| compound | space group | system | method | volume [Å³/atom] | experimental value |
|---|---|---|---|---|---|
| LaB4 | No. 127 | - | PET-MAD-S 1.6 (machine-learned potential) | 11.2 | volume = 11.21 Å³/atom (diffraction) |
| Li8TaO6 | No. 148 | - | PET-OMat-S (machine-learned potential) | 8.9 | - |
| Ti3VC2N2 | No. 160 | - | PBEsol | 9.3 | - |
| PdTe2 | No. 164 | +0.8% equibiaxial strain in (0001) | MACE-MPA-0 (machine-learned potential) | 25.6 | unstrained PdTe2 (P-3m1): volume = 23.90 Å³/atom (113 K, diffraction) |